Computed values

At the PBEsol level, NiAgRuTa (#47) shows a formation energy from the elements of 0.0 eV per atom.
According to r2SCAN+D3(BJ), SnHfS₂Se₂ (#164) (-1% biaxial strain in the (0001) plane) has a strain-induced change in total energy of 2.505 meV/atom and a half-trace of the in-plane stress tensor (compression negative) of -1.632 GPa.
According to r2SCAN, AlGaSb₂ (#25) has a formation energy from the elements of -0.2 eV per atom.
According to CAM-B3LYP, HgCu₂SiS₄ (#7) (+1.5% shear strain between [001] and [010]) has a calculated band-gap energy of 4.8 eV.
According to PBEsol, PtLaC₂ (#38) has a mass per unit volume of 9.815 g/cc, an average nearest-neighbor distance of 1.925 Å, a lattice constant a of 3.944 Å, a b lattice parameter of 4.704 Å, a c-axis length of 6.529 Å and an average Pt-site bond length (4 nearest neighbors) of 2.106 Å.
At the PBEsol+D3(BJ) level, Al₃B₂As₅ (#44) shows a reciprocal of the direction-averaged inverse hole effective mass of 0.236 mₑ.
At the HSE06 level, W₃Ta (#71) (+2% biaxial strain in the (001) plane) (remark: without LO-TO splitting) shows an ω_max(Γ) of 213 cm-1.
At the PBEsol level, Ru₂NbGe (#225) shows a DOS near EF (about ±0.2 eV) of 1.429 states/eV per atom, an average band velocity magnitude at EF of 1.917 10⁵ m/s, a polarization-averaged intraband plasma energy of 3.715 eV and an orientation-averaged ρλ product of 9.737 10⁻¹⁶ Ω m².
At the MACE-MPA-0 (machine-learned potential) level, RuMn₄Ta (#216) (-2% biaxial strain in the (111) plane) shows a strain-induced change in total energy of 10.78 meV/atom and a half-trace of the in-plane stress tensor (compression negative) of -7.289 GPa.
At the HSE06 level, Al₄Ir₅Ge (#123) (-1% uniaxial strain along [110]) shows a DOS near EF (about ±0.2 eV) of 0.184 states/eV per atom and a uniaxial tensile stress (negative in compression) of -3.067 GPa.
At the PBEsol level, Pb₃GeSn₂ (#156) shows a DOS near EF (about ±0.2 eV) of 0.205 states/eV per atom.
At the r2SCAN level, In₅Al₃Pd₄ (#215) shows a mass per unit volume of 7.409 g/cc, an average nearest-neighbor distance of 2.676 Å, a lattice constant a of 6.234 Å, an average bond length from Al to its 4 closest atoms of 2.676 Å and an average bond length from In to its 4 closest atoms of 2.714 Å.
At the r2SCAN level, Al₄CdAs₄S (#160) (-0.75% biaxial strain in the (0001) plane) shows a (0001) out-of-plane strain of 0.407 %.
At the r2SCAN level, BaSrFe2N6 (Fm-3m) (remark: doubtful) shows a volume per atom of 12 Å3/atom.
At the rev-vdW-DF2 level, MgLuNO (#123) shows a volume per atom of 12 Å3/atom.
At the SCAN+rVV10 level, Y₂CN₂O₂ (#164) (+6.75% shear strain between [11-20] and [1-100]) shows a calculated band-gap energy of 4.1 eV.
At the MACE-MPA-0 (machine-learned potential) level, SnCaP₂O₈ (#12) (remark: without LO-TO splitting) shows an ω_max(Γ) of 1152 cm-1.
At the r2SCAN level, zinc-blende indium(III) antimonide (#216) (+2.4% uniaxial strain along [001], other dimensions held) shows an average nearest-neighbor distance of 2.862 Å, a smallest first-neighbour distance of indium of 2.862 Å and a distance from indium to the furthest atom in its first coordination sphere of 2.862 Å.
At the r2SCAN+D3(BJ) level, MgTe (P4/nmm) shows a volume per atom of 31 Å3/atom. Experiment gives MgTe (P63mc) a volume of 33.00 Å³/atom (diffraction).
According to r2SCAN, Cu₂SrBaS₂F₂ (#99) (+2.4% shear strain between [110] and [001]) has a total (electronic + ionic) dielectric constant of 13.
At the HSE06 level, AlInLi₂Se₄ (#82) shows a calculated Eg (direct) of 3.208 eV and a reciprocal of the direction-averaged inverse hole effective mass of 0.659 mₑ.
At the PBEsol level, NaNCO (#160) shows an effective mass of electrons of 0.65 mₑ.
At the r2SCAN+D3(BJ) level, V₃Hf₃C₅N (#123) shows a DOS near EF (about ±0.4 eV) of 0.421 states/eV per atom and a maximum atom-resolved spin moment of 1.355 Bohr magnetons.
At the LDA level, LuZn2In (Fm-3m) shows a formation energy from the elements of -0.3 eV per atom.